{"compound": "Na3AlTe3", "space_group": "C2/c", "system": "gap: HSE06", "method": "the Bethe-Salpeter equation (on r²SCAN's bands)", "binding energy of the lowest singlet exciton by the Bethe-Salpeter equation [eV]": 0.527, "separation of the lowest singlet from the first that isn't dark [meV]": 159, "height of the lowest singlet exciton above the lowest triplet [meV]": 135.3}
{"compound": "CsGdO2", "space_group": "R3m", "method": "r2SCAN meta-GGA", "density [g/cm³]": 6.97, "energy above competing phases [meV/atom]": 27, "cohesive energy [eV/atom]": 5.38}
{"compound": "triclinic PbGeS₂", "space_group": "P-1", "method": "r²SCAN+rVV10", "formation energy [eV per atom]": -0.46}
{"compound": "zinc-doped CuInSe₂ with a dopant concentration of 10^20.7 cm⁻³, grown at 550 °C with anion and copper shares of 1 and 1 respectively", "method": "VASP (PBEsol)", "remark": "a lower limit", "log10 of the solubility per cm³": 21.50}
{"compound": "tetragonal Ca₂HfZrSb₂", "space_group": "P-4m2", "method": "r²SCAN+rVV10", "density [g/cm³]": 6.28, "energy above competing phases [meV/atom]": 54, "cohesive energy [eV/atom]": 4.65, "states at Fermi level [per eV per atom]": 0.28}
{"compound": "monoclinic AuPS₄", "space_group": "C2", "method": "optB86b-vdW", "volume [Å³ per atom]": 24.0, "experimental value": "AuPS4 (P-1): volume = 26.50 Å³/atom (diffraction)"}
{"compound": "orthorhombic gallium oxide chloride", "space_group": "Pca2₁", "method": "r²SCAN+rVV10", "net magnetic moment [μB per atom]": 0.00}
{"compound": "20 µm of 4H-Al3GaN4, doped to 4e15 cm⁻³", "method": "Golden-rule ionisation rates on PBE orbitals with energies corrected to HSE06", "holes' ionisation threshold [eV]": 5.83}
{"compound": "GaP containing 10^18.3 Mg atoms/cm³, grown at 900 °C and anion richness 0.6 (0 = anion-poor, 1 = anion-rich)", "method": "HSE (33% exact exchange) defect and phase energies in mass action", "supersaturation [eV]": 0.0864}
{"compound": "monoclinic CrTiO₅", "space_group": "Cc", "system": "(11-1) surface, NM calculation", "method": "r²SCAN+rVV10", "remark": "may be polar", "surface energy [J/m²]": 0.59}
{"compound": "trigonal HgSb₂O₆", "space_group": "P-31m", "method": "HSE06 hybrid DFT", "calculated least direct gap [eV]": 2.91}
{"compound": "tetragonal LiReO₂F₄", "space_group": "P-42₁m", "method": "HSE06+D3", "calculated least direct gap [eV]": 5.18, "density [g/cm³]": 5.10, "energy above competing phases [meV/atom]": -21}
{"compound": "K3HfBeP3", "space_group": "Pmn21", "system": "no spin", "method": "r²SCAN+rVV10", "calculated least direct gap [eV]": 1.11}
{"compound": "cubic barium aluminum tantalate", "space_group": "Fm-3m", "method": "r2SCAN meta-GGA", "volume [Å³ per atom]": 12.7}
{"compound": "rhombohedral CsScF₃", "space_group": "R-3m", "method": "r²SCAN+rVV10", "largest atomic moment [μB]": 0.56, "magnetisation [T]": 0.00}
{"compound": "orthorhombic LaGd₂Al₄", "space_group": "Immm", "method": "r2SCAN meta-GGA", "volume [Å³ per atom]": 25.6}
{"compound": "magnesite (magnesium carbonate)", "method": "r2SCAN meta-GGA", "formation energy [eV per atom]": -2.21, "experimental value": "formation enthalpy = -1095.8 kJ/mol (298 K)"}
{"compound": "F at a three-coordinated site adjacent to Ti in HfO₂ (Δμ(O) = −4.5 eV)", "method": "VASP (HSE06 single points, Freysoldt)", "remark": "Fermi level 2 eV below the conduction edge", "formation energy [eV]": -1.43}
{"compound": "Co2PtCu", "space_group": "R-3m", "method": "r2SCAN meta-GGA", "volume [Å³ per atom]": 12.2}
{"compound": "GaP, doped with 10^18.8 cm⁻³ Be, grown at 900 °C with anion share 0", "method": "HSE (33% exact exchange) defect energies in mass action", "log10 of the holes per cm³": 18.58}
{"compound": "hexagonal InGaO₃", "space_group": "P6₃/mmc", "method": "r2SCAN meta-GGA", "density [g/cm³]": 6.71, "energy above competing phases [meV/atom]": -2, "cohesive energy [eV/atom]": 4.72}
{"compound": "orthorhombic KNaCd₂F₆", "space_group": "Pmc2₁", "system": "element: F, temperature: 800, vacancies: 0", "method": "PET-MAD corrected by r²SCAN, by classical dynamics", "remark": "an upper limit", "log10 of F's tracer diffusion coefficient (or its upper limit) at 800 K in the perfect crystal, in dynamics under a potential corrected by DFT [cm²/s]": -7.81, "log ionic conductivity of F (or its upper limit) at 800 K in the perfect crystal [log₁₀ of S/cm]": -2.71}
{"compound": "tetragonal BaIr₂As₂", "space_group": "I4/mmm", "method": "r2SCAN meta-GGA", "formation energy [eV per atom]": -0.75}
{"compound": "HgNbO3", "space_group": "P-1", "method": "HSE06 hybrid DFT", "calculated least direct gap [eV]": 3.61}
{"compound": "Cs2SnO3", "space_group": "Cmcm", "system": "(311) surface", "method": "r2SCAN meta-GGA", "surface energy [J/m²]": 0.40}
{"compound": "triclinic Na₂Sc₂Si₃O₁₀", "space_group": "P-1", "method": "HSE06 hybrid DFT", "calculated band gap [eV]": 6.44}
{"compound": "cubic rubidium hexafluoronickelate(IV)", "space_group": "Fm-3m", "method": "r2SCAN meta-GGA", "formation energy [eV per atom]": -2.50}
{"compound": "Ta4N5", "space_group": "I4/m", "system": "neutral N vacancy", "method": "r2SCAN meta-GGA", "change of the net moment by a vacancy [μB]": 0.00}
{"compound": "tetragonal beryllium molybdate", "space_group": "I-4", "method": "r2SCAN meta-GGA", "electronic permittivity by r2SCAN": 2.52}
{"compound": "ScRh4In4", "space_group": "R-3m", "system": "(0001) surface", "method": "the study of adsorption in BEEF-vdW (on RPBE's structures)", "spread of the adsorption energy of H over BEEF-vdW's ensemble [eV]": 0.12, "spread of the adsorption energy of CH3 over BEEF-vdW's ensemble [eV]": 0.09, "spread of the adsorption energy of H less that of CH3 over BEEF-vdW's ensemble [eV]": 0.07}
{"compound": "10 um 3C-C with 5E15/cm3 doping", "method": "Golden-rule ionisation rates on PBE orbitals with energies corrected to HSE06", "holes' ionisation threshold [eV]": 7.74}
{"compound": "orthorhombic SmOs₂B₂", "space_group": "Fddd", "system": "(111) surface", "method": "RPBE", "adsorption energy of N by RPBE [eV]": -0.93}